Simulation summary

Compound & Symmetry & Case & observed & Theory & Result \\
\hline
MgBeGe2P4 & I-4 & - & - & PBEsol & volume 19.5 Å³/atom \\
orthorhombic Zr₂TiN & #71 & - & - & WC & density of states within about 0.2 eV of the Fermi level 0.795 states/eV per atom; mean Fermi velocity 2.826 10⁵ m/s \\
monoclinic CuNi₃Co₄ & #10 & uniaxial strain ε = +2% along [010] & - & SevenNet-l3i5 (machine-learned potential) & energy relative to the unstrained cell 3.380 meV/atom; uniaxial stress, positive in tension 4.788 GPa \\
TiPdSi & P63mc & - & - & HSE06 & formation energy -0.84 eV/atom \\
monoclinic NiCu₂O₂ & #15 & spin spiral with a rotation angle of 90° & - & LDA & calculated band gap 0.00 eV \\
trigonal Nb₂Ag₂MgBaO₈ & #147 & - & - & PBEsol & volume 14.3 Å³/atom \\
half-Heusler NiYSb & - & - & volume 20.96 Å³/atom (diffraction) & WC & volume 20.6 Å³/atom \\
trigonal FePtPdTe₆ & #149 & - & - & PBEsol & volume 23.3 Å³/atom \\